Simulation summary

According to PBE+D3(BJ), HfTiTe4 [P-3m1, no. 164] (-1% [11-20] uniaxial strain) has an average strain perpendicular to the loading direction of 0.216 %. At the DFT-PBEsol level, Na5Cl4Br [R-3m, no. 166] (under biaxial strain of +1.2% in the (0001) plane) shows a harmonic mean of the directional hole effective masses of 1.237 m_e, a total energy per atom referenced to zero strain of 0.499 meV per atom and a mean in-plane stress (negative in compression) of 0.491 GPa. At the DFT-PBE level, B2 NiGa shows a ⟨dNN⟩ of 2.529 Å, a cell parameter a of 2.921 Å and a mean Ni-site bond distance (CN = 8) of 2.529 Å. As measured, NiGa (Pm-3m) has a = 2.892 Å (diffraction). According to DFT-PBE, hcp Cu has a DOS within ~0.2 eV of EF of 0.332 states/eV per atom and a ⟨vF⟩ of 9.613 10⁵ m/s. At the GFN1-xTB (tight binding) level, InGaAlP3 [P3m1] (-1% biaxial strain in the (0001) plane) shows a total energy per atom referenced to zero strain of 2.130 meV per atom and a mean in-plane stress (negative in compression) of -1.466 GPa. According to DFT-PBEsol, CoZnOS [P3m1, no. 156] (under biaxial strain of +2.4% in the (0001) plane) has a cell volume per atom of 15 Å³ per atom. At the r2SCAN+rVV10 level, ScTaO4 [Pnc2, no. 30] (remark: without LO-TO splitting) shows a highest phonon wavenumber at q = 0 (without LO–TO splitting) of 862 cm^-1. At the DFT (r2SCAN) level, LaScO3 [P3m1, no. 156] (at 12 gigapascals) shows a theoretical bandgap of 4.2 eV. In experiments on LaScO3 (Pnma) at ambient pressure, the band gap is 6.0 eV (onset of optical conductivity). At the DFT-PBE level, FePO4 [Cmcm, no. 63] (under biaxial strain of -1% in the (001) plane) shows a first-shell O bond distance (max.) of 1.568 Å and a lattice strain Δd/d0 of the (001) planes of 0.817 %. According to revPBE, oldhamite (CaS) (+2% [001] uniaxial strain) has a cell volume per atom of 24 Å³ per atom. In experiments on unstrained CaS (Fm-3m), the volume is 23.03 Å³/atom (diffraction). According to DFT (r2SCAN), IrRh [Pmmm, no. 47] (-1.5% [001] uniaxial strain) has a theoretical bandgap of 0.0 eV. At the AM05 level, AuSn2Sb2 [C2/c, no. 15] shows a DOS within ~0.2 eV of EF of 0.410 states/eV per atom. At the PBE+D3(BJ) level, TiSnS3Se [P3m1, no. 156] shows a formation energy from the elements of -0.9 eV per atom. According to DFT-PBEsol, Mn6InGaC2 [Fm-3m, no. 225] (AFM stacking of FM (111) layers) has a DOS within ~0.2 eV of EF of 0.878 states/eV per atom, a largest local spin magnetic moment μ_spin of 1.611 μB and an energy referenced to the solution from a ferromagnetic initial guess of 11.72 meV per Mn atom. According to DFT-PBEsol, NbRu [R-3m] has a cell volume per atom of 15 Å³ per atom. In experiments on NbRu (P4/mmm), the volume is 15.21 Å³/atom (diffraction). At the HSE06@PBE level, ilmenite-type LiTaO3 shows a theoretical Eg^dir of 6.331 eV. Experimentally, LiTaO3 (R3c) has a smallest direct gap of 4.9 eV (298 K). According to GFN1-xTB (tight binding), In3Al4P4As3 [R3m, no. 160] has a bulk elastic modulus of 64 GPa. At the DFT-PBE level, BaSrHf2O6 [P4/mmm] (+2% biaxial strain in the (001) plane) shows a theoretical Eg^dir of 3.775 eV. At the DFT-PBEsol level, BaHfZn2 [P4/mmm, no. 123] (+2% [110] uniaxial strain) shows a cell parameter a of 3.465 Å, a cell parameter along the c axis of 7.627 Å, a crystal density of 8.097 g/cc, a ⟨dNN⟩ of 2.958 Å, a smallest first-neighbour distance of hafnium of 2.808 Å and a first-shell Hf bond distance (max.) of 2.836 Å. At the CHGNet 0.3.0 (machine-learned potential) level, Na2TaOsO6 [R-3, no. 148] shows a cell volume per atom of 12 Å³ per atom. At the DFT (LDA) level, HfTi2VO8 [P2, no. 3] shows a largest local spin magnetic moment μ_spin of 0.786 μB. According to PBE+SOC, SiGe [I-4m2, no. 119] has a formation energy from the elements of 0.3 eV per atom. At the MACE-MPA-0 (machine-learned potential) level, Ni3Sn2Bi2 [Cm, no. 8] shows a lowest optical-branch frequency at the BZ center (negative for an imaginary mode) of 70.74 cm^-1. According to DFT-PBE, AlNbO4 [Pmn21, no. 31] has a cell volume per atom of 13 Å³ per atom. According to DFT-PBE, Be [P63/mmc, no. 194] (under biaxial strain of +0.8% in the (0001) plane) has a DOS within ~0.2 eV of EF of 0.058 states/eV per atom, a total energy per atom referenced to zero strain of 1.212 meV per atom and a mean in-plane stress (negative in compression) of 3.008 GPa. According to DFT-PBE, Sb2FeGaO6 [R3] has a largest local spin magnetic moment μ_spin of 3.939 μB. According to PET-MAD-S 1.6 (machine-learned potential), MgHg2PAs [P3m1, no. 156] has an elastic stiffness constant C11 of 70.89 GPa, an elastic stiffness constant C12 of 61.78 GPa, an elastic stiffness constant C13 of 39.41 GPa, an elastic stiffness constant C33 of 82.77 GPa and an elastic stiffness constant C44 of 6.95 GPa. According to HSE06@PBE, Be4TeSe3 [P-43m, no. 215] has a theoretical bandgap of 2.8 eV. At the DFT-PBE level, aragonite-type SrCO3 (remark: doubtful) shows a harmonic mean of the directional hole effective masses of 1.931 m_e. According to DFT (LDA), zinc blende InSb [F-43m, no. 216] has a bulk elastic modulus of 46 GPa. In the lab, it shows a bulk modulus of 47 GPa (zincblende). At the DFT (r2SCAN) level, NbN [Fm-3m, no. 225] (at 5 gigapascals) (remark: doubtful) shows a DOS within ~0.2 eV of EF of 0.449 states/eV per atom. According to DFT-PBE, FePtNi6 [P4/mmm, no. 123] (+3% [110] uniaxial strain, lateral dimensions fixed) has a DOS within ~0.2 eV of EF of 1.281 states/eV per atom, a degree of spin polarisation around EF of -67.91 %, a largest local spin magnetic moment μ_spin of 2.911 μB, a total energy per atom referenced to zero strain of 10.54 meV per atom and a uniaxial stress (tension positive) of 8.990 GPa.